DFT results

According to rVV10, β-GaN (remark: without LO-TO splitting) has an ω_max(Γ) of 510 cm^-1. Experiment gives GaN (F-43m) a highest zone-centre phonon of 552 cm⁻¹.
According to hybrid DFT (HSE06), orthorhombic K3SbS4 has a computed smallest valence-to-conduction band separation at the same k-point of 3.44 eV.
According to LC-ωPBE, Ti2Sm2O5S2 [No. 139] (with r2SCAN cell and atomic positions) (remark: 4f levels left out) has a computed VBM–CBM gap of 6.88 eV. As measured, it has a band gap of 2.0 eV (approximate value).
At the r²SCAN+D3 level, α-BeH2 shows a computed smallest valence-to-conduction band separation at the same k-point of 5.93 eV.
According to PBEsol, Reuss's bound, as under hydrostatic pressure, NbSe3 [No. 11] has a K0 of 31 GPa.
At the revPBE level, cubic Co3O4 shows a K0 of 192 GPa. Measurements on it find a bulk modulus of 190 GPa.
According to r²SCAN0, tetragonal InTlTe2 has a computed VBM–CBM gap of 2.04 eV. Experimentally, it has a band gap of 0.86 eV (indirect).
According to PBE0, fergusonite NbLaO4 has a volume of 13.9 Å³ per atom. In experiments on it, the volume is 13.85 Å³/atom (diffraction).